Calculated properties

Co₃Ru₄Cu₅ (space group P3m1) was studied in DFT-r2SCAN, where its crystallographic density D_x equals 10.12 g/cm^3, its mean NN distance equals 2.535 Å, its lattice parameter along the a axis equals 2.608 Å, its c equals 25.06 Å and its Ru-site bond length averaged over the 12 nearest neighbours equals 2.617 Å. VRuCoIn (space group P4mm) was studied in DFT-r2SCAN, where its magnetic moment per atom equals 0.3 μ_B/atom. Within RPA@r2SCAN, WMo₂CrC₄ (space group Pmm2) (Pmm2-ordered, unlike-pair fraction 22%) is found to have an energy measured from that of the Pmm2 ordering with an unlike-pair fraction of 44% of 0.842 meV/atom. Within DFT (LDA), Pt₄Cu₃ (space group I4/mmm) (remark: doubtful: it includes the strain energy of another functional's geometry) is found to have a formation energy from the elements of -0.1 eV/atom. Experiment gives unstrained NaC9H7O7 (P-1) a volume of 10.08 Å³/atom (296 K, diffraction). NaC9H7O7 (space group P-1) (-1% uniaxial strain along [001]) was studied in PET-OMAD-S (machine-learned potential), where its mean atomic volume equals 10 A^3/atom. Within DFT-HSE06, WRu₃IrSi₅ (space group P4mm) is found to have a theoretical band gap E_g of 0.0 eV. Within optB88-vdW, WSnS4 (space group Cm) (on the lattice of WSnSe4) is found to have a theoretical band gap E_g of 0.0 eV. Within MACE-MPA-0 (machine-learned potential), IrSn (space group Pm3̄m) is found to have a formation energy from the elements of 0.1 eV/atom. Within DFT-r2SCAN, MgScNO (space group Pbcm) (at 6 GPa) is found to have a theoretical lowest direct band-gap energy E_dir of 1.941 eV. HfSn₃S₇Se (space group R3m) (-2.4% (0001) biaxial strain, out-of-plane dimension fixed) was studied in DFT-HSE06, where its mean NN distance equals 2.554 Å, its smallest first-neighbour distance of sulfur equals 2.536 Å and its maximum first-shell bond length around sulfur equals 2.559 Å. LaPdAuSn₂ (space group P4/nmm) (uniaxial strain ε = -0.75% along [110]) was studied in DFT-r2SCAN, where its DOS near E_F (about ±0.2 eV) equals 0.384 states/eV per atom, its strain-induced change in total energy equals 0.272 meV/atom and its σ_uniaxial (tensile > 0) equals -0.510 GPa. AgAu₂InSn₂ (space group P4̄m2) was studied in WC, where its mean atomic volume equals 23 A^3/atom. Within DD-RSH-CAM, CsMgBiCl₆ (space group P312) (at a pressure of 3 GPa) is found to have a lowest photon energy hν with α ≥ 10 μm⁻¹ of 6.366 eV, a reflectance R at λ = 589 nm of 7.801 %, a RI at 589 nm of 1.775, a k at 589 nm of 0.000, a RI at 193 nm of 2.535 and a k at 193 nm of 0.186. Within DFT-r2SCAN, tetragonal U₃Si ((100) biaxial strain, ε = +2.4%) is found to have a DOS near E_F (about ±0.2 eV) of 1.950 states/eV per atom, a strain-induced change in total energy of 20.20 meV/atom and a mean in-plane stress σ_∥ (positive = tensile) of 6.828 GPa. ordered YSc₁.₅Ga₀.₅N₃ (space group Pm) was studied in evGW@r2SCAN, where its theoretical band gap E_g equals 1.2 eV. MgPtO₃ (space group P6₃22) was studied in DFT-PBEsol, where its θ_D^el equals 334.0 K. Mg3WN4 (space group C2/m) (+0.5% biaxial strain in the (001) plane) was studied in mBJ, where its conduction-band effective mass equals 1.52 m_e. ordered Hg₀.₅Zn₀.₅Se₀.₅Te₀.₅ (space group Pmn2₁) (uniaxial strain ε = -1% along [100]) was studied in DFT-r2SCAN, where its DOS near E_F (about ±0.2 eV) equals 0.017 states/eV per atom, its strain-induced change in total energy equals 0.447 meV/atom and its σ_uniaxial (tensile > 0) equals -0.479 GPa. HfZr2Se6 (space group P-31m) (P-31m order with 33% unlike pairs) was studied in HSE06+D3, where its energy measured from that of the P3̄1m ordering with an unlike-pair fraction of 67% equals -0.116 meV/atom. Within WC, ordered Rb₁.₅KLi₀.₅Sb (space group R3̄m) is found to have a conduction-band effective mass of 0.12 m_e. Ta₄Co (space group Ibam) was studied in EAM (force field) (remark: doubtful: it relaxed to a cell whose proportions differ from the given one's by over 8%; without LO-TO splitting), where its ω_max(Γ) equals 312 cm-1. K₅AgO₂Po (space group P4/mmm) was studied in DFT-HSE06, where its θ_D^el equals 188.4 K. CoAgCu₆ (space group Pmm2) was studied in DFT-PBEsol, where its lattice parameter along the a axis equals 2.561 Å, its b-axis lattice constant equals 8.404 Å, its c equals 4.441 Å, its crystallographic density D_x equals 9.521 g/cm^3 and its mean NN distance equals 2.509 Å. Ba2AlAgO4 (space group P4/mmm) was studied in LMBJ, where its theoretical band gap E_g equals 3.1 eV.